Computed values

Calculations on Nb$_2$RuCu (P4/mmm) with PBEsol yield a lowest optical phonon at the zone centre (negative if imaginary) of 117.8 cm⁻¹.

Calculations on Ta$_3$W$_2$C$_5$ (I4/mmm) with PBEsol yield a density of states within about 0.2 eV of the Fermi level of 0.346 states/eV per atom.

Calculations on Cd$_4$Zn$_2$SeS$_5$ (P3m1) with Stillinger-Weber (force field) yield a volume of 23 Å³/atom.

Calculations on PtGe (P6$_3$mc) with LDA (VWN) yield a density of states within about 0.2 eV of the Fermi level of 0.405 states/eV per atom.

Calculations on Al$_2$ScInN$_4$ (R3m) with LDA (VWN) yield an electron effective mass of 0.56 m_e.

With PBE, we obtain for Cs3Cl2Br (Immm) a shear modulus (Hill average) of 5.77 GPa and a Young's modulus (Hill average) of 14.86 GPa.

Calculations on HfZrGe$_2$O$_8$ (P2) (under biaxial strain of -0.5% in the (100) plane) with r2SCAN yield a longest distance from Hf to its first shell of neighbours of 2.078 Å and a strain normal to the (100) plane of 0.591 %.

With PET-OMat-S (machine-learned potential), we obtain for Cd$_5$ZnSSe$_5$ (Cm) (uniaxial strain ε = +1.2% along [010]) an energy relative to the unstrained cell of 0.575 meV/atom and a uniaxial stress, positive in tension of 0.551 GPa.

With RPBE, we obtain for BaSrHf2O6 (P4/mmm) an electron effective mass of 0.50 m_e.

Experimentally, unstrained Mg (P63/mmc) has a band gap of 0 eV (a metal, no gap). Calculations on hcp Mg (P6$_3$/mmc) ([11-20] axis strained by +2.25%, remaining dimensions unchanged) with PBE+D2 yield a calculated band gap of 0.0 eV.

Calculations on LiGa$_2$ (P6/mmm) with MS2 (remark: doubtful) yield a mean Fermi velocity of 9.751 10⁵ m/s.

Calculations on In$_2$GeSiO$_7$ (Cm) with SCAN yield an electron effective mass of 0.30 m_e.

With PBE+D3(BJ), we obtain for In$_4$Te$_2$SeS (P3m1) (under biaxial strain of -1% in the (0001) plane) a volume of 31 Å³/atom.

Calculations on Lu$_2$GaAlO$_6$ (Cm) with PBE yield a volume of 12 Å³/atom.

With PBE, we obtain for SnSi$_7$C$_8$ (R3m) (uniaxial strain ε = -1% along [11-20]) a lattice constant a of 3.153 Å, a lattice constant c of 62.28 Å, a density of 3.845 g/cm³, a mean distance to the nearest neighbour of 1.902 Å, a shortest distance from Sn to its first shell of neighbours of 2.053 Å and a longest distance from Sn to its first shell of neighbours of 2.211 Å.

With PET-MAD-S 1.6 (machine-learned potential), we obtain for InGaSb2 (Pmmn) (at 8 GPa) a volume of 23 Å³/atom.

Calculations on AuScO$_2$ (P6$_3$/mmc) with PBEsol yield a calculated smallest direct gap of 1.930 eV.

Calculations on HgCdTe$_2$ (F-43m) with PBEsol (remark: doubtful: it includes the strain energy of another functional's geometry) yield a formation energy of -0.2 eV/atom.

Calculations on RuAg (P4/mmm) (lattice fixed to that of RuIr) with SevenNet-0 (machine-learned potential) (remark: without LO-TO splitting) yield a highest zone-center phonon of 313 cm-1.

With GFN1-xTB (tight binding), we obtain for In$_2$Ga$_3$P$_4$As (Imm2) a bulk modulus of 70 GPa.

Calculations on NbMo$_3$S$_8$ (Pmm2) (under biaxial strain of -1.2% in the (010) plane) with r2SCAN+D3(BJ) yield a lattice constant a of 3.176 Å, a lattice constant b of 12.21 Å, a lattice constant c of 5.504 Å, a density of 4.956 g/cm³, a mean distance to the nearest neighbour of 2.402 Å and a shortest distance from S to its first shell of neighbours of 2.399 Å.

Experimentally, C (Fd-3m) has a bulk modulus of 440 GPa (diamond). Calculations on C (Fd-3m) with PBE yield a bulk modulus of 430 GPa.

With MACE-MPA-0 (machine-learned potential), we obtain for Nb$_2$S$_5$ (I4/mmm) (remark: without LO-TO splitting) a highest zone-center phonon of 442 cm-1.

Calculations on MgAg6Zn (P4/mmm) with PET-OMAD-S (machine-learned potential) yield an elastic constant C44 of 51.51 GPa, a Poisson's ratio (Hill average) of 0.333, a longitudinal speed of sound in a polycrystal of 4.017 km/s, a transverse speed of sound in a polycrystal of 2.011 km/s and an elastic Debye temperature of 264.4 K.

Calculations on Pt$_6$PbSb (P4/mmm) (uniaxial strain ε = +0.75% along [110]) with RPBE yield an energy relative to the unstrained cell of 0.321 meV/atom and a uniaxial stress, positive in tension of 0.667 GPa.

In the lab, TiO2 (I41/amd) at ambient pressure shows a volume of 11.17 Å³/atom (diffraction). With PBEsol+U, we obtain for anatase TiO$_2$ (I4$_1$/amd) (P = 12 GPa) a volume of 11 Å³/atom.

Calculations on Ag2Cu3Al3 (P-6m2) with SevenNet-l3i5 (machine-learned potential) (remark: without LO-TO splitting) yield a highest zone-center phonon of 378 cm-1.

With optB88-vdW, we obtain for Mg$_2$Pb$_3$Se$_5$ (I4/mmm) (uniaxial strain ε = +1.6% along [100]) a hole mass (harmonic mean over directions) of 0.216 m_e.

With PBE0@PBE, we obtain for a sheet of GaS (uniaxial strain of +6% in the sheet plane, transverse to the shortest primitive vector) a calculated smallest direct gap of 3.380 eV.

Calculations on In$_5$ScN$_6$ (P31m) with PBEsol yield an electron effective mass of 0.13 m_e.

Measurements on Zn0.75Mg0.25S (alloy, P63mc) find a band gap of 3.95 eV (film, 300 K, optical transmission). With HSE06@PBE, we obtain for MgZn$_3$S$_4$ (P-43m) (under biaxial strain of -1% in the (111) plane) a calculated band gap of 3.4 eV.

Calculations on B$_3$V$_3$N$_8$ (Pm) with PBE (remark: doubtful) yield a hole mass (harmonic mean over directions) of 1.111 m_e.